Calculated properties

Li3VO4 (space group Pmn21), (230) surface by r2SCAN -> surface energy 0.56 J/m²
Nb3Fe8Zn (space group P3m1) by PBEsol -> largest atomic moment 1.30 μB, magnetisation 0.03 T, size of the spin polarisation at Fermi level 8 %, lead of parallel spins over the best other order -16 meV per magnetic atom
Fe3InO6 (space group Ia-3) by r2SCAN+U -> gain of a non-collinear order over the lowest collinear one 10.4 meV per magnetic atom, gain of a non-collinear order with the crystal held 12.8 meV per magnetic atom, gain of a non-coplanar order over the lowest flat or collinear one 1.8 meV per magnetic atom, gain of the lowest order found, collinear or not, over the try's own 11.3 meV per magnetic atom, angle between the nearest spins that lie on no one line 120 °, net moment per magnetic atom with spins free to turn 0.00 μB
Ca2HLiMn2O15Si5 (space group P-1, no. 2) by r2SCAN+U -> shear modulus 54 GPa, Young's modulus 137 GPa
Ga2H4KMnNa2O10 (space group P1, no. 1) by r2SCAN -> volume 12.4 Å³ per atom
Ba2BeO5Sr2 (space group P-1, no. 2) by r2SCAN -> density 5.46 g/cm³, energy above competing phases 50 meV/atom, cohesive energy 5.43 eV/atom
AlBaScTe4 (space group I-4, no. 82) by r2SCAN+rVV10 -> energy of formation -1.21 eV per atom
RbNaCoMnSe3 (space group P212121) by HSE06 -> largest atomic moment 4.30 μB, magnetisation 0.00 T, lead of parallel spins over the best other order -104 meV per magnetic atom
Bi2F10Rb2Tl (101) (space group Pmmm, no. 47) by r2SCAN -> surface energy 0.21 J/m²
Be3HfMn2 (space group P6/mmm, no. 191) by r2SCAN -> net moment 0.00 μB per atom
CuCdFeSnO5 (space group Pmn21) by r2SCAN+U -> shear modulus 43 GPa, Young's modulus 118 GPa
Li2SrF4 (space group I-4) by HSE06 -> computed band gap 9.42 eV
hexagonal α-Al2S3 by r2SCAN -> density 2.28 g/cm³, energy above competing phases -67 meV/atom, cohesive energy 4.45 eV/atom [experiment: density 2.37 g/cm³, cohesive energy 4.59 eV per atom (heats of formation)]
K3O2Rh (space group Pnma, no. 62) by HSE06 -> computed least direct gap 3.25 eV
Mg4O7V3 (space group R-3, no. 148) by r2SCAN+U -> density 4.46 g/cm³, energy above competing phases 1 meV/atom
GaLiSe4Si (space group I-4, no. 82) by HSEsol -> computed least direct gap 3.79 eV, computed band gap with spin-orbit coupling 3.67 eV, density 4.14 g/cm³, energy above competing phases 5 meV/atom
GeNbO5Sb (space group P1, no. 1) by r2SCAN+rVV10 -> energy of formation -2.09 eV per atom
Fe2IrO6 (space group P-31m, no. 162) by r2SCAN+U -> net moment 0.80 μB per atom
In3O6W (space group P2/c, no. 13) by r2SCAN -> computed band gap 0.00 eV
Fe4Ga3Ge (space group Im-3m, no. 229) by revTPSS -> computed band gap 0.00 eV
Cu2O4Se (space group P4_1, no. 76) by r2SCAN+U -> energy of formation -0.81 eV per atom
anti-Ruddlesden–Popper As2Ca4O (103) (space group I4/mmm, no. 139) by r2SCAN+rVV10 -> surface energy 1.07 J/m²
CrMoSi4 (space group Cmmm, no. 65) by r2SCAN -> bulk modulus 213 GPa
CoCr2O4 spinel by r2SCAN+U -> bulk modulus 198 GPa [experiment: bulk modulus 209 GPa (powder, synchrotron XRD in diamond anvil cell)]